1. FeSi-type CoSi: LDA V/N 10 Å³/atom
2. CsCl-type MgPd: PBEsol V/N 16 Å³/atom [experimental value: volume 15.19 Å³/atom (diffraction)]
3. LuO3Y in P3m1, no. 156, +1.2% equibiaxial strain in (0001): PET-OMAD-S (machine-learned potential) V/N 13 Å³/atom
4. metacinnabar (HgS): SCAN V/N 26 Å³/atom [experimental value: volume 25.05 Å³/atom (diffraction)]